Computed values

At the DFT (PBEsol) level, the (100) surface of NbWSi4 (C2/m) (12.0 Å film) shows a mean nearest-neighbor separation of 2.568 Å, a height difference between the highest and lowest nuclei in the film of 10.38 Å and a minimum nearest-neighbour distance of 2.525 Å.

At the DFT (PBE) level, the (111) face of L12 PtAu₃ (Pm3̄m) (t_film = 7.0 Å) (remark: doubtful: the k-mesh, or the interpolation on it, may be too coarse) shows a density of states within about 0.2 eV of the Fermi energy of 0.347 states/eV per atom.

At the r2SCAN meta-GGA level, the neutral O vacancy (site 2 of 2) in BaSr₂Ti₃O₉ (barium strontium titanium oxide) (P3̄m1) (cell size N_atoms = 30) (remark: doubtful: the moment doesn't fit the electron count, so bands are partly filled on this k-mesh) shows a theoretical largest eigenvalue gap in the neighborhood of the Fermi level of 1.671 eV and a theoretical energy of the lowest unoccupied state relative to the highest occupied state of 0.000 eV.

At the PBE0@PBE level, the (110) face of zincblende BN (t_film = 7.7 Å) shows an EA of 3.2 eV. Experiment gives BN (cubic, F-43m) an electron affinity of -0.3 eV.

At the DFT (PBE) level, the (112̄0) face of NiCu₂Al intermetallic (P3m1) (t_film = 6.7 Å) shows a density of states within about 0.2 eV of the Fermi energy of 0.626 states/eV per atom.

At the DFT (PBE) level, rock-salt SnTe (Fm-3m) shows a Hill-averaged shear modulus G_H of 30.30 GPa, a modulus of elasticity (Hill average) of 72.98 GPa, an elastic modulus C11 of 118.4 GPa, an elastic modulus C12 of 2.42 GPa and an elastic modulus C44 of 19.01 GPa. In experiments on SnTe (Fm-3m), the shear modulus is 20.8 GPa (isotropic average of measured elastic constants), the Young's modulus is 51.2 GPa (ultrasonic pulse echo), the C11 is 109.3 GPa (cubic, 293 K), the C12 is 2.1 GPa (cubic, 293 K) and the C44 is 11.72 GPa (298 K).

According to PET-OMat-S (machine-learned potential), WMoIrCo₂Cu₃ (Pm) has a polycrystalline transverse sound velocity of 2.297 km/s and a θ_D^el of 328.1 K.

According to DFT (PBEsol), the (100) surface of PdNi (C2/m) (4.3 Å film) has an electron work function of 5.2 eV.

According to PBE+D3(BJ), NbW₃S₅Te₃ (Cm) has an enthalpy of mixing ΔH_mix from the Cm end members W₄S₅Te₃ and Nb₄S₅Te₃ of 4.579 meV/atom.

According to MACE-MPA-0 (machine-learned potential), the (100) face of BiSi₂TaO₈ (I4̄m2) (t_film = 3.4 Å) has a specific surface energy of 0.7 J m⁻².

At the DFT (PBE) level, a neutral Li interstitial in LuScSbBi (R3m) (28-atom cell) shows a density of states within about 0.4 eV of the Fermi energy of 0.210 states/eV per atom.

At the DFT (PBE) level, Sb on the Bi site in GdPtBi intermetallic (F4̄3m) (1 out of 8) shows a net spin magnetisation per cell of 55.97 μB and a max. atomic spin moment m_s of 6.803 μB.

At the r2SCAN meta-GGA level, neutral Ti on the W site in W₂TiVO₈ (tungsten titanium vanadium oxide) (Immm) (36-atom supercell, referenced to the pure elements) (remark: not the ground state; doubtful: it includes the strain energy of another functional's geometry) shows an energy of formation of -3.2 eV.

According to rev-vdW-DF2, the neutral B vacancy (site 3 of 3) in AlB₃N₄ (Pm) (cell size N_atoms = 32) (remark: doubtful: the moment doesn't fit the electron count, so bands are partly filled on this k-mesh) has a net spin magnetisation per cell of 1.384 μB and a max. atomic spin moment m_s of 0.374 μB.

At the r²SCAN+rVV10 level, Ta₂MoC₃ (tantalum molybdenum carbide) (C2/m) shows a theoretical VBM–CBM gap of 0.0 eV.

According to DFT (PBEsol), Si2GeN4 (Imma) (remark: doubtful) has an enthalpy of mixing ΔH_mix from the Fd3̄m end members Ge₃N₄ and Si₃N₄ of 56.88 meV/atom.